First-principles data

## omega-Ta
GGA-PBEsol results
lowest ω_opt(Γ) (< 0 if imaginary): -113.8 1/cm

## trigonal MgCdZn2O4 [#156], uniaxial strain ∥ [11-20]: +2%
GGA-PBE results
lattice parameter along the a axis: 3.358 angstrom
unit cell dimension c: 10.91 angstrom
D_calc: 5.096 g/cc
mean nearest-neighbour (NN) spacing: 2.019 angstrom
minimum first-shell distance around Zn: 1.991 angstrom
distance from zinc to the furthest atom in its first coordination sphere: 2.043 angstrom

## rhombohedral AgTaO3 [#167]
GGA-PBEsol results
volume: 12.0 Å³/atom
lab value: AgTaO3 (R3c): volume = 12.10 Å³/atom (diffraction)

## monoclinic ordered Sn0.125Si0.875C [#8], -0.5% equibiaxial strain in (001)
GGA-PBEsol results
distance from tin to the furthest atom in its first coordination sphere: 2.125 angstrom
out-of-plane strain normal to (001): 0.167 %

## CsCl-type VFe, -1.5% equibiaxial strain in (001)
DFT-LDA results
magnetic moment: 0.34 μB per atom
lab value: unstrained VFe (Pm-3m): saturation moment per atom = 0.41 μB (saturation magnetisation)

## high-temperature clinoenstatite (MgSiO3) [#15]
optB88-vdW results
average electron effective mass: 0.43 m0

## monoclinic GeSi2N4 [#6]
GFN1-xTB (tight binding) results
hole effective mass (harmonic mean over directions): 1.984 m0

## rhombohedral AgBiS2 [#166], uniaxial strain ∥ [11-20]: +1.2%
CHGNet 0.3.0+D3(BJ) (machine-learned potential) results
remark: without LO-TO splitting
highest phonon wavenumber at q = 0 (without LO–TO splitting): 197 1/cm

## antifluorite Mg2Ge, under 1.5 GPa
HSE06@PBE results
calculated smallest direct gap: 1.895 eV
lab value: Mg2Ge (antifluorite, Fm-3m) at ambient pressure: smallest direct gap = 1.64 eV (E0 transition at k = 0, tentative assignment, electroreflectance)

## Sn2Ga2S5 [P-3m1]
rev-vdW-DF2 results
volume: 21.1 Å³/atom
lab value: Sn2Ga2S5 (Pna21): volume = 23.33 Å³/atom (diffraction)

## rhombohedral Nb2IrNiSi2 [#166]
GGA-PBEsol results
volume: 16.3 Å³/atom

## rock-salt SnC
GGA-PBEsol results
calculated VBM–CBM gap: 0.00 eV

## monoclinic Sc3B5N8 [#5]
GGA-PBE results
mean first-shell distance ⟨R⟩ for the Sc site: 2.097 angstrom

## orthorhombic Zr3SiO8 [#38]
r²SCAN results
average electron effective mass: 1.36 m0

## α-SnO [#129], +3% equibiaxial strain in (001)
rev-vdW-DF2 results
out-of-plane strain normal to (001): -2.549 %

## CaAgNiP2 [I-4m2]
r²SCAN results
remark: doubtful: it includes the strain energy of another functional's geometry
E_form: -0.57 eV per atom

## orthorhombic ordered Ge0.4Sn0.6O2 [#65]
GGA-PBE results
K0: 183 GPa

## CuF2 [Pbca], +1% uniaxial strain along [100]
r2SCAN+D3(BJ) results
magnetic moment: 0.00 μB per atom

## YScO3 [P63/mmc], +3% biaxial strain in the (0001) plane
DFT-LDA results
calculated VBM–CBM gap: 3.07 eV
lab value: YScO3 (phase not stated): band gap = 5.8 eV (film, co-sputtered on Ge)

## cubic SrIn [#221]
MACE-MPA-0 (machine-learned potential) results
volume: 34.2 Å³/atom

## tetragonal KLaHfO4 [#129]
GGA-PBEsol results
D_calc: 6.440 g/cc
mean nearest-neighbour (NN) spacing: 2.159 angstrom
lattice parameter along the a axis: 3.965 angstrom
unit cell dimension c: 13.79 angstrom
mean distance between the hafnium site and the 5 closest atoms: 2.021 angstrom

## cubic BN
CHGNet 0.3.0 (machine-learned potential) results
volume: 5.9 Å³/atom
lab value: volume = 5.91 Å³/atom (diffraction)

## monoclinic CdMnS2 [#8]
DFT-LDA results
volume: 21.7 Å³/atom

## Ba2FeTaO6 [P4/mmm]
GGA-PBE results
E_form: -2.59 eV per atom

## BiSbS3, two-dimensional (2D) nanosheet, uniaxial strain εyy = +1.5%, y in-plane and ⊥ shortest lattice vector
DFT-LDA results
calculated VBM–CBM gap: 0.66 eV

## monoclinic ordered NiGe0.25Si0.75 [#6], biaxially strained by +3% in the (001) plane, cell otherwise fixed
GGA-PBE results
average DOS within approximately ±0.2 eV of the Fermi level: 0.287 states/eV per atom
E(ε) − E(0): 24.61 meV per atom
average in-plane stress (tensile positive): 9.661 GPa

## rhombohedral ordered Mg0.5Zn0.5O [#166], -2.4% equibiaxial strain in (0001)
PBE0@PBE results
calculated smallest direct gap: 5.430 eV
lab value: Mg0.5Zn0.5O (alloy, P63mc): band gap = 4.5 eV (film)

## Mg2SiO4 [Fd-3m]
r²SCAN results
volume: 9.4 Å³/atom
lab value: volume = 9.36 Å³/atom (diffraction)

## orthorhombic HgZnSeTe [#38]
GGA-PBEsol results
lattice parameter along the a axis: 5.347 angstrom
unit-cell parameter b: 5.652 angstrom
unit cell dimension c: 6.579 angstrom
D_calc: 7.894 g/cc
mean nearest-neighbour (NN) spacing: 2.597 angstrom

## hexagonal SbVSe4 [#194]
PBE+D3(BJ) results
E_form: -0.28 eV per atom

## trigonal ordered HfS1.5Te0.5 [#156]
vdW-DF-C09 results
volume: 23.5 Å³/atom

## monoclinic YGa2InN4 [#10]
GW (G₀W₀@PBE) results
calculated VBM–CBM gap: 0.63 eV